CuAu-ordered CuInS2 in P-4m2 was studied in r2SCAN meta-GGA, where its volume equals 21 Å³ per atom. In the lab, CuInS2 (I-42d) shows a volume of 21.04 Å³/atom (diffraction).
Within HSE06 hybrid DFT, SrCd2O3 in Immm is found to have a formation energy of -1.5 eV per atom.
Within r2SCAN meta-GGA, Mo4N3 in Imm2 is found to have a net magnetic moment of 0.0 μB per atom.
Within r2SCAN0, Au2O4Sr in I41/a is found to have an electronic permittivity of 5.05, a lowest optical vibration at Γ of 109 cm⁻¹ and a highest vibration at Γ, with the longitudinal shift of 737 cm⁻¹.
Within DFT-LDA, Nb3Se4 in P63/m is found to have a net magnetic moment of 0.0 μB per atom.
Within r2SCAN meta-GGA, Ga2Mg4Sr in Cmmm is found to have a shear modulus of 29 GPa and a Young's modulus of 72 GPa.
Within r2SCAN+rVV10, AlSiTc in I4mm is found to have a shear modulus of 171 GPa and a Young's modulus of 402 GPa.
Within HSE06 hybrid DFT, InAlN2 in Pna21 is found to have a theoretical least direct gap of 2.78 eV. As measured, Al0.5In0.5N (alloy, wurtzite, P63mc) has an optical gap of 2.56 eV (film, sputtered on sapphire, degenerate n-type 10^20-10^21 cm-3, Burstein-Moss shifted).
O2Pb in Pnma was studied in r2SCAN meta-GGA, where its formation energy equals -0.9 eV per atom. In experiments on O2Pb (tetragonal, P42/mnm), the formation enthalpy is -277 kJ/mol.
CdAlAsSe in Pca21 was studied in r2SCAN meta-GGA, where its density equals 4.79 g/cm³, its energy above competing phases equals 0 meV/atom and its cohesive energy equals 3.21 eV/atom.
Within at 0 K, r2SCAN+rVV10, HfPtSn in F-43m is found to have a largest clamped Pockels coefficient r of 0.55 pm/V, a largest clamped n³r of 30.5 pm/V and a clamped n³r over the permittivity along the field in the best direction of 1.65 pm/V.
BBiO3 in P21/c was studied in HSE06 hybrid DFT, where its lattice thermal conductivity along a at 300 K by the Boltzmann equation in HSE06 equals 2.09 W/(m K), its lattice thermal conductivity along b at 300 K by the Boltzmann equation in HSE06 equals 1.93 W/(m K), its lattice thermal conductivity along c at 300 K by the Boltzmann equation in HSE06 equals 2.16 W/(m K), its free path beyond which half of the heat is carried at 300 K by the Boltzmann equation in HSE06 equals 12.6 nm, its mean lattice thermal conductivity with one isotope of each element at 300 K by the Boltzmann equation in HSE06 equals 2.00 W/(m K) and its share of the heat-carrying phonons' scattering that is by four-phonon collisions at 300 K by the Boltzmann equation in HSE06 equals 16.6 %.
CMoNb in Fdd2 was studied in r2SCAN+rVV10, where its width of the hyperbolic range of photon energy equals 0.00 eV, its chroma C* equals 1, its lightness L* equals 78, its redness a* equals 1, its yellowness b* equals 1 and its least plasma energy over polarisations equals 3.49 eV.
Cu2S2SnTe in Cmc21 was studied in HSE06 hybrid DFT, where its theoretical least direct gap equals 0.73 eV.
Within r2SCAN+rVV10, Sr2Te6Y3 in C2/m is found to have a width of the clear window above the lowest plasmon of 1.29 eV, a width of the hyperbolic range of photon energy of 0.01 eV, a chroma C* of 9, a lightness L* of 59, a redness a* of -7 and a yellowness b* of -6.
Within r2SCAN meta-GGA, Ho3FeO6 in R-3 is found to have a shear modulus of 66 GPa and a Young's modulus of 174 GPa.